CHGNet 0.3.0 (machine-learned potential) predicts that InAlGa3Sb5 in Pm (+3% uniaxial strain along [001], other dimensions held) has an energy relative to the unstrained structure of 3.896 meV per atom and an axial stress under uniaxial loading (tensile positive) of 1.288 GPa.
SevenNet-0 (machine-learned potential) predicts that BaCa2PbO in P4/mmm, no. 123 (remark: without LO-TO splitting) has a highest phonon wavenumber at q = 0 (without LO–TO splitting) of 260 cm⁻¹.
HSE06@PBE predicts that hexagonal LiIO3 ((0001) plane strained biaxially by +2%) has a calculated electronic band gap of 5.20 eV. As measured, unstrained LiIO3 (P63) has a band gap of 4.37 eV (room-temperature experimental gap).
PBE gives rutile SnO2 (remark: without LO-TO splitting) a highest phonon wavenumber at q = 0 (without LO–TO splitting) of 707 cm⁻¹. When it is measured, the highest zone-centre phonon is 776 cm⁻¹ (rutile, single crystal, B2g, Raman).
rev-vdW-DF2 gives YAl5N6 in P-3m1 (at 4 GPa) an average volume per atom of 9.3 Å³ per atom.
r2SCAN predicts that B3AlP2Sb2 in Amm2, no. 38 has a longest Al–neighbour distance in the first coordination sphere of 2.515 Å.
WC predicts that TaVO5 in Pmn2_1, no. 31 (under biaxial strain of +1.6% in the (010) plane, other dimensions fixed) has an energy relative to the unstrained structure of 8.499 meV per atom and an average in-plane normal stress (+ tensile, − compressive) of 6.249 GPa.
PET-OMAD-S (machine-learned potential) gives ordered AlP0.25As0.75 in I-42m, no. 121 an average volume per atom of 22.2 Å³ per atom.
GFN1-xTB (tight binding) predicts that ordered In0.25Al0.75P0.25As0.75 in Pm, no. 6 (-2.4% [001] uniaxial strain) has an energy relative to the unstrained structure of 1.900 meV per atom and an axial stress under uniaxial loading (tensile positive) of -1.053 GPa.
LDA+U gives calcite-type MnCO3 (under biaxial strain of -1.5% in the (10-10) plane, other dimensions fixed) a magnetization M of 0.00 Bohr magnetons per atom.
MACE-MPA-0 (machine-learned potential) gives ordered Mg0.5Zn0.5Te in P3m1, no. 156 an average volume per atom of 32.2 Å³ per atom.
PBE gives Co2WReO8 in P2, no. 3 a formation energy from the elements of -1.48 eV per atom.
r2SCAN gives cubic BaZrO3 an εs of 54.1. As measured, it has a static permittivity of 43 (perovskite, 298 K).
BLYP+U gives cubic MoO3 an average volume per atom of 14.3 Å³ per atom. As measured, MoO3 (Pnma) has a volume of 12.69 Å³/atom (diffraction).
PET-OMat-S (machine-learned potential) gives Al2V3Mo3 in Pmm2, no. 25 an average volume per atom of 14.7 Å³ per atom.
SevenNet-l3i5 (machine-learned potential) gives InAgO in Cmme, no. 67 (remark: doubtful: it relaxed to a cell whose proportions differ from the given one's by over 8%) an average volume per atom of 19.8 Å³ per atom.
PBEsol predicts that CuPt-type In0.5Ga0.5As has a lowest optical-branch frequency at the BZ center (negative for an imaginary mode) of 46.21 cm⁻¹.
GFN1-xTB (tight binding) gives ordered Zr0.25Ti0.75O2 in Cm, no. 8 (at p = 5 GPa) (remark: doubtful) a CBM effective mass of 2.83 m₀.
HSE06 predicts that FeSb3 in Im-3 has a magnetization M of 0.25 Bohr magnetons per atom.
r2SCAN predicts that InLi3O2 in Cmme has an electronic density of states near the Fermi level (within about 0.4 eV) of 0.145 states/eV per atom.
PET-OMat-S (machine-learned potential) predicts that Cr5FeSe3Te3 in P3m1, no. 156 ((0001) plane strained biaxially by -1%) has an energy relative to the unstrained structure of 1.291 meV per atom and an average in-plane normal stress (+ tensile, − compressive) of -0.973 GPa.
LDA gives Zr2N2O in I4/mmm, no. 139 a calculated electronic band gap of 1.51 eV.
PET-OMat-S (machine-learned potential) predicts that ordered Hg0.5Cd0.5Se0.5Te0.5 in P4/mmm, no. 123 has a c44 of 17.86 GPa, a Poisson's ratio (Hill) of 0.318, an aggregate compressional wave velocity VP of 3.147 km s⁻¹, a vt (polycrystal) of 1.625 km s⁻¹ and a Debye temperature (elastic) of 181.4 K.
PBEsol predicts that HfMoN2 in P-6m2, no. 187 has an electronic density of states near the Fermi level (within about 0.2 eV) of 0.615 states/eV per atom.
PET-OMat-S (machine-learned potential) gives Ba2LaNbO6 in Fm-3m (on the lattice of Ba2YNbO6) an isotropic shear modulus μ (Hill approximation) of 61.50 GPa, a VRH Young's modulus of 164.4 GPa, a c11 of 321.8 GPa, a c12 of 90.14 GPa, a c44 of 39.11 GPa and a Poisson's ratio (Hill) of 0.336.
PBEsol predicts that RuNiSi4 in R-3m, no. 166 has a calculated density of 5.416 g/cm3, a nearest-neighbor distance averaged over all atoms of 2.352 Å, an a of 3.862 Å, a lattice parameter c of 19.38 Å and a mean distance d_avg of the 8 nearest atoms from the Ru site of 2.416 Å.
PET-OMAD-S (machine-learned potential) predicts that V2TaTiC4 in P2/c, no. 13 ((100) plane strained biaxially by +1.5%) has an average volume per atom of 9.7 Å³ per atom.
PET-OMat-S (machine-learned potential) gives hexagonal Nb5Si3 an average volume per atom of 16.5 Å³ per atom. Experiment gives Nb5Si3 (I4/mcm) a volume of 15.91 Å³/atom (diffraction).
PBEsol predicts that AgIn3 in I4/mmm, no. 139 ((001) plane strained biaxially by +2%) has an a of 4.590 Å, a lattice parameter c of 8.699 Å, a calculated density of 8.197 g/cm3, a nearest-neighbor distance averaged over all atoms of 3.162 Å, a minimum distance from Ag to its nearest neighbors of 3.162 Å and a longest Ag–neighbour distance in the first coordination sphere of 3.246 Å.
PET-OMAD-S (machine-learned potential) gives LiW6Se8 in R-3, no. 148 a bulk elastic modulus of 55 GPa.
PBE gives AgAlW2O8 in C2/c, no. 15 a CBM effective mass of 2.44 m₀.
RPBE gives alpha-Mg an electronic density of states near the Fermi level (within about 0.2 eV) of 0.407 states/eV per atom and a mean Fermi speed of 9.772 10⁵ m/s.